V5B2Si in I4/mcm, +1.6% biaxial strain in the (100) plane; r2SCAN+rVV10; electronic density of states near the Fermi level (within about 0.4 eV) 0.442 states/eV per atom
Ba₂MnS₃ in P-6, No. 174; DFT (PBE); formation energy from the elements -1.27 eV/atom
Ga5Al2P2As5 in R3m; DFT (PBE); volume per atom 22.8 Å³/atom
SnSi5 in Cmc21, on the lattice of GeSi5; DFT (PBE); avg. NN distance rNN 2.341 Å; average nearest-neighbor distance at the 4-coordinate Sn site 2.533 Å
alpha-copper indium diselenide, under uniaxial strain of -3% in the [001] direction, other dimensions fixed; DFT (PBE) (remark: without LO-TO splitting); highest-frequency Γ mode without LO–TO splitting 206 cm^-1; vs measured: unstrained CuInSe2 (I-42d): highest zone-centre phonon 212 cm⁻¹ (unpolarised far-infrared reflectivity)
InGaAl2O6 in Cm, -3% uniaxial strain along [100]; DFT (PBEsol); cell length a 11.97 Å; cell length b 3.093 Å; c-axis lattice parameter 5.925 Å; density 5.202 g/cm³; avg. NN distance rNN 1.849 Å; min. In–1NN distance 2.094 Å
Mo₂S₃Se₅W₂ in P3m1, No. 156; DFT (PBEsol); computed band gap Eg 0.62 eV
TiSnF8, sheet, -1% biaxial strain in its plane; optB86b-vdW; ionization potential 10.85 eV
K3ZnH5 in I4/mcm, +1.5% biaxial strain in the (001) plane, other dimensions held; HSE06@PBE; computed band gap Eg 4.80 eV
BiSbTe₃ in R3m, No. 160, under uniaxial strain of -4.5% in the [11-20] direction; PBE0 (remark: doubtful: the step to a band edge, which was taken from another method's bands, may not hold here); computed band gap Eg 0.48 eV
CuAu-ordered InGaSb2 in P-4m2; PET-MAD-S 1.6+D3(BJ) (machine-learned potential); B0 46 GPa
Ga₃N₂P in P3m1, No. 156, (0001) in-plane biaxial strain of -3%, no out-of-plane cell relaxation; DFT (r2SCAN); electronic density of states near the Fermi level (within about 0.4 eV) 0.059 states/eV per atom